Simulation summary

Task: estimate the EAM (force field) result for monoclinic Co2CuNi3 (C2/m).
Answer: shear modulus (Hill average) 75.11 GPa and Young's modulus (Hill average) 196.7 GPa

Q: What does GFN1-xTB (tight binding) give for CuAu-ordered InGaP2 (P-4m2)?
A: The shear modulus (Hill average) is 32.32 GPa, the Young's modulus (Hill average) is 84.38 GPa, the elastic constant C11 is 120.8 GPa, the elastic constant C12 is 38.45 GPa, the elastic constant C13 is 57.20 GPa and the elastic constant C33 is 102.8 GPa.

Q: What does GGA-PBE give for tetragonal ordered Mg0.5Zn0.5O (P-4m2)?
A: The shear modulus (Hill average) is 43.78 GPa, the Young's modulus (Hill average) is 117.2 GPa, the elastic constant C11 is 203.3 GPa, the elastic constant C12 is 58.54 GPa and the elastic constant C13 is 106.7 GPa.

Task: estimate the PET-OMat-S+D3(BJ) (machine-learned potential) result for hexagonal GaSSeTl (P-6m2).
Answer: shear modulus (Hill average) 14.26 GPa, Young's modulus (Hill average) 36.71 GPa, elastic constant C11 70.13 GPa, elastic constant C12 21.68 GPa, elastic constant C13 13.50 GPa and elastic constant C33 36.61 GPa

Q: What does SevenNet-0 (machine-learned potential) give for trigonal Ga2LaO6Y (P-3m1)?
A: The shear modulus (Hill average) is 50.96 GPa, the Young's modulus (Hill average) is 137.5 GPa, the elastic constant C11 is 191.8 GPa, the elastic constant C12 is 117.8 GPa, the elastic constant C13 is 135.9 GPa and the elastic constant C33 is 210.1 GPa.

Q: What does GGA-PBEsol give for cubic AlF3 (aluminium fluoride) (Pm-3m)?
A: The shear modulus (Hill average) is 80.32 GPa, the Young's modulus (Hill average) is 199.8 GPa, the elastic constant C11 is 313.5 GPa, the elastic constant C12 is 37.97 GPa and the elastic constant C44 is 55.08 GPa.

Task: estimate the PET-OMat-S (machine-learned potential) result for tetragonal LiFeAsO4 (lithium iron arsenate) (I-4).
Answer: shear modulus (Hill average) 15.80 GPa, Young's modulus (Hill average) 43.02 GPa, elastic constant C11 72.37 GPa, elastic constant C12 41.44 GPa, elastic constant C13 46.96 GPa and elastic constant C33 54.21 GPa

Q: What does PET-MAD-S 1.6 (machine-learned potential) give for trigonal AgAuCuSn (P3m1)?
A: The shear modulus (Hill average) is 3.47 GPa, the Young's modulus (Hill average) is 10.30 GPa, the elastic constant C11 is 98.72 GPa, the elastic constant C12 is 89.66 GPa, the elastic constant C13 is 94.08 GPa and the elastic constant C33 is 136.6 GPa.

Task: estimate the PET-OMat-S (machine-learned potential) result for Mg3Hg3Zn2Se8 (Cmm2).
Answer: shear modulus (Hill average) 17.84 GPa, Young's modulus (Hill average) 47.37 GPa, Poisson's ratio (Hill average) 0.328, longitudinal speed of sound in a polycrystal 3.579 km/s, transverse speed of sound in a polycrystal 1.812 km/s and elastic Debye temperature 200.4 K

Task: estimate the MACE-MPA-0 (machine-learned potential) result for zinc-blende mercury selenide (F-43m).
Answer: shear modulus (Hill average) 13.29 GPa, Young's modulus (Hill average) 35.90 GPa, elastic constant C11 48.88 GPa, elastic constant C12 35.49 GPa and elastic constant C44 20.99 GPa
When HgSe (F-43m) is measured, the shear modulus is 14.8 GPa (isotropic average of measured elastic constants), the C11 is 61 GPa (300 K), the C12 is 51 GPa (single crystal) and the C44 is 22.7 GPa (ultrasonic wave velocities).

Q: What does GGA-PBE give for tetragonal ordered SnS0.5Se0.5 (P4/mmm)?
A: The shear modulus (Hill average) is 29.78 GPa, the Young's modulus (Hill average) is 74.73 GPa, the elastic constant C11 is 88.57 GPa, the elastic constant C12 is 50.36 GPa, the elastic constant C13 is 13.37 GPa and the elastic constant C33 is 125.2 GPa.

Q: What does GGA-PBEsol give for orthorhombic Li2O2Pd (Immm)?
A: The shear modulus (Hill average) is 46.66 GPa, the Young's modulus (Hill average) is 121.1 GPa, the Poisson's ratio (Hill average) is 0.297, the longitudinal speed of sound in a polycrystal is 5.728 km/s and the transverse speed of sound in a polycrystal is 3.075 km/s.